* AuSn (110) surface (P4/mmm, no. 123), 9.7 Å thin film: DFT-r2SCAN work function 4.38 eV
* Co4NiSi10 (I4/mmm, no. 139), manganese replacing cobalt (Mn_Co) (site 1 of 2), with 25% manganese: DFT (LDA) electronic density of states near the Fermi level (within about 0.4 eV) 0.420 states/eV per atom, spin polarisation in the vicinity of the Fermi level -19.94 %, net μ_spin per cell 1.646 μB, maximum local spin moment 1.499 μB
* FeCo4 (P-6m2, no. 187), palladium replacing cobalt (Pd_Co) (site 1 of 5), with 12.5% palladium: TM electronic density of states near the Fermi level (within about 0.4 eV) 1.004 states/eV per atom, spin polarisation in the vicinity of the Fermi level -56.55 %, net μ_spin per cell 16.92 μB, maximum local spin moment 2.597 μB
* Ti4CoNi (Cmmm, no. 65): DFT-r2SCAN (remark: doubtful: a missing or small moment may come from starting with too little spin, or none) V/N 14.3 A^3/atom
* Hg2Sn4TeSSe4 (Cmmm, no. 65): PET-MAD-S 1.6 (machine-learned potential) formation energy per atom -0.30 eV per atom
* Ag2SnSbTe4 (P2/m), Bi substituting for Sb, 1 in 4: DFT-PBEsol ΔE_sub -0.17 eV
* Y4BS3 (Cmmm): r2SCAN-L electronic density of states near the Fermi level (within about 0.4 eV) 0.280 states/eV per atom
* Ca6NiSb2 (P-62m, no. 189), arsenic replacing antimony (As_Sb), sublattice concentration 1/12: PET-MAD-S 1.6 (machine-learned potential) ΔE_sub -0.11 eV
* La6In2CO (Fm-3m), N substituting for C, 1 in 4: r2SCAN+rVV10 electronic density of states near the Fermi level (within about 0.4 eV) 0.509 states/eV per atom
* YbPtGe (010) surface (Pnma, no. 62), 6.5 Å thin film: DFT-r2SCAN work function 3.90 eV
* Cu2ZnSnS4 (I-42m), Lu substituting for Sn, 1 in 4: SCAN+rVV10 ΔE_sub -3.28 eV
* Cs3F2Cl (P-3m1, no. 164): HISS calculated E_g^dir 6.938 eV
* δ-lithium aluminium oxide, neutral aluminum vacancy (V_Al), 40-atom cell, μ_i = μ_i(pure element): revTPSS (remark: doubtful: it includes the strain energy of another functional's geometry) defect formation enthalpy ΔH_f 11.95 eV
* Cu2HgGeS3Se (010) surface (Cm, no. 8), 11.7 Å thin film: DFT-HSE06 calculated E_g^dir 1.628 eV
* Hg4Po3Te (Pm-3m, no. 221): DFT-r2SCAN electronic density of states near the Fermi level (within about 0.4 eV) 0.534 states/eV per atom, HgPo–HgTe mixing energy (Fm-3m endmembers as reference) 3.935 meV atom⁻¹
* Ti3MoAl2 (10-10) surface (P-3m1, no. 164), 15.4 Å thin film: MS0 (remark: doubtful: it includes the strain energy of another functional's geometry) surface energy γ 2.40 J m⁻²
* MnAlB (010) surface (C2/m, no. 12), 7.3 Å thin film: DFT-r2SCAN surface energy γ 2.06 J m⁻²
* tetragonal scheelite bismuth vanadium tetraoxide (I41/a, no. 88), ruthenium replacing vanadium (Ru_V), sublattice concentration 1/4: DD-r2SCANH (remark: doubtful: the moment doesn't fit the electron count, so bands are partly filled on this k-mesh) calculated largest spacing between adjacent energy levels near the Fermi level 0.846 eV, calculated HOMO-LUMO gap 0.000 eV, net μ_spin per cell 2 μB, maximum local spin moment 1.416 μB
* VIn2Ga2 (Fmmm, no. 69): MACE-MPA-0 (machine-learned potential) transverse wave speed c_T in a polycrystalline solid 2.417 km s⁻¹, θ_D^el 285.4 K
* BaYAgTe3 (Cmcm, no. 63), cesium replacing barium (Cs_Ba), sublattice concentration 1/6: rSCAN calculated largest spacing between adjacent energy levels near the Fermi level 1.110 eV, calculated HOMO-LUMO gap 0.000 eV
* TaNb3Mo (P-1): DFT-r2SCAN V/N 17.5 A^3/atom
* ordered Sn0.4Ge0.3Si0.3 (Cm, no. 8), lead replacing germanium (Pb_Ge) (site 1 of 3), sublattice concentration 1/9: optPBE-vdW (remark: doubtful: it includes the strain energy of another functional's geometry) ΔE_sub 0.35 eV
* Hf2PtSe4Te2 (Cm, no. 8), sheet, 2-layer stack: SCAN (remark: doubtful) ionization energy 4.91 eV
* TeAsCl (P63mc), sheet, 3 layers: rVV10 (remark: doubtful) work function 7.32 eV
* FeIrGa (P-62m): optPBE-vdW magnetic moment 0.98 μB/atom
* VPd5 (Cmmm, no. 65): r2SCAN+rVV10 (remark: doubtful: it includes the strain energy of another functional's geometry) formation energy per atom -0.23 eV per atom
* Ti3Sn (110) surface (Cmcm, no. 63), 10.0 Å thin film: r2SCAN+D3(BJ)+SOC electronic density of states near the Fermi level (within about 0.2 eV) 1.115 states/eV per atom
* Mg3Au2In (110) surface (Pmc21, no. 26), 4.0 Å thin film: DFT-r2SCAN (remark: doubtful) electronic density of states near the Fermi level (within about 0.2 eV) 0.464 states/eV per atom
* MgScNi, (001) film, roughly 8 angstroms thick, using the ordered phase's crystallographic axes: DFT-HSE06 electronic density of states near the Fermi level (within about 0.2 eV) 0.690 states/eV per atom
* wolframite-type MgMoO4 (P2/c), (010) surface, 5.7 Å film: HISS calculated VBM–CBM gap 5.52 eV [experimental value: MgMoO4 (C2/m): optical gap 4.97 eV (the energy at which the edge's Urbach tails converge, from 100 to 500 K, by optical absorption, on a single crystal)]
* Ca3AgIn2 (P4/mmm, no. 123): DFT-PBEsol V/N 26.3 A^3/atom
* LiPVO4F (P-1, no. 2), germanium replacing phosphorus (Ge_P), sublattice concentration 1/4: HISS calculated HOMO-LUMO gap 3.351 eV, net μ_spin per cell 7 μB, maximum local spin moment 1.651 μB